Calculated properties

AuAl (Pnma) by r2SCAN+SOC -> volume 17.1 Å³/atom
RbCuFCl2 (#140) by PET-MAD-S 1.6 (machine-learned potential) -> volume 21.1 Å³/atom
KNaHg2Br6 (R-3) by PBEsol -> volume 34.7 Å³/atom
ZrTiCuAu3 (#44) by PET-OMat-S (machine-learned potential) -> volume 17.3 Å³/atom
ZnSnAsSb (#9) by HSE06 -> volume 28.5 Å³/atom
Fe3Sn (P63/mmc) by MACE-MPA-0 (machine-learned potential) -> volume 14.2 Å³/atom; vs measured: volume = 13.98 Å³/atom (diffraction)
MgZn5Ge3O12 (P1) by r2SCAN -> volume 13.3 Å³/atom
PbSnO3 (#140) by HSE06 -> volume 13.4 Å³/atom; vs measured: PbSnO3 (Fd-3m): volume = 15.39 Å³/atom (diffraction)
HfVS2Se2 (C2/m) by rVV10 -> volume 21.8 Å³/atom
Ag3Au (#59) by r2SCAN -> volume 17.4 Å³/atom
Ca4FeO5 (#87) by PBEsol -> volume 12.7 Å³/atom
ordered Mg0.5Cd0.5S0.5Se0.5 (#6) by r2SCAN -> volume 25.7 Å³/atom
NbAl4 (#8) by r2SCAN -> volume 16.8 Å³/atom
ordered In0.5Ga0.5S0.5Se0.5 (#31) by PBEsol -> volume 22.7 Å³/atom
W2TiMoS8 (#25) by r2SCAN+rVV10 -> volume 18.3 Å³/atom
Sc3CoCu2 (#65) by PBEsol -> volume 15.9 Å³/atom